Formula & Space group & System & observed & Theory & Result \\
\hline
Os1 P4 & C222$_{1}$ & - & - & LDA+U & Debye characteristic temperature from elastic data 554.8 K \\
AlVO4 & F-43m & - & - & r2SCAN & calculated band-gap energy 3.7 eV \\
B3 V2 & Cmcm & under uniaxial strain of +3% in the [100] direction, other dimensions fixed & - & PET-OMat-S (machine-learned potential) & strain energy 10.21 meV atom⁻¹; uniaxial tensile stress (negative in compression) 12.11 GPa \\
B2S2O9 & C2 & - & - & rVV10 & average volume per atom 11 Å³/atom \\
At1 S1 Y1 & P2$_{1}$/m & - & - & PBEsol & ε$_{s}$ 9 \\
Ir1 Ni3 Ru5 & P31m & - & - & r2SCAN+rVV10 & average volume per atom 13 Å³/atom \\
Ag4 Cu1 Ir1 & I422 & - & - & WC & mean density of states in a window of roughly ±0.2 eV centred on E$_{F}$ 0.547 states/eV per atom \\
Pt1 W2 & I4/mcm & - & - & PBEsol & B$_{0}$ 303 GPa \\
W3Ru & Pm-3n & - & - & PET-OMAD-S (machine-learned potential) & Voigt–Reuss–Hill shear modulus 106.2 GPa; Hill-averaged Young's modulus 284.1 GPa; elastic tensor component C$_{11}$ 515.5 GPa; elastic tensor component C$_{12}$ 181.3 GPa; elastic tensor component C$_{44}$ 77.69 GPa; Poisson's ratio (Hill) 0.338 \\
GaB3N2As2 & Imm2 & on the lattice of GaB3N2P2 & - & r2SCAN+D3(BJ) & ⟨d$_{NN}$⟩ 1.739 Å; average distance from the As site to its 3 nearest neighbors 1.898 Å \\
L10 CoPt & P4/mmm & -2.4% uniaxial strain along [110] & unstrained CoPt (phase not stated): band gap 0 eV (metallic, no gap) & PBEsol+DMFT & calculated band-gap energy 0.0 eV \\
Au1 Cd1 Ni2 & P4/mmm & ε_[100] = +0.5%, uniaxial & - & LDA & average volume per atom 14 Å³/atom \\
Mo3TiV2C6 & P3m1 & - & - & PET-OMAD-S (machine-learned potential) & formation enthalpy -0.3 eV atom⁻¹ \\
Hf1 Rh1 Si2 & Pmn2$_{1}$ & - & - & PBEsol & mean density of states in a window of roughly ±0.2 eV centred on E$_{F}$ 0.381 states/eV per atom; Voigt–Reuss–Hill shear modulus 58.30 GPa; Hill-averaged Young's modulus 158.2 GPa; Poisson's ratio (Hill) 0.357; polycrystalline longitudinal sound velocity 5.257 km/s; transverse elastic wave velocity in the polycrystal 2.479 km/s \\
HgTe & F-43m & -4.5% biaxial strain in the (001) plane & unstrained HgTe (F-43m): volume 33.85 Å³/atom (diffraction) & BEEF-vdW & average volume per atom 37 Å³/atom \\
Al2 B1 Ga1 N4 & I$\bar{4}$2m & ε$_{biax}$ = -3% in the (001) plane & - & HSE06 & calculated direct band gap 4.587 eV \\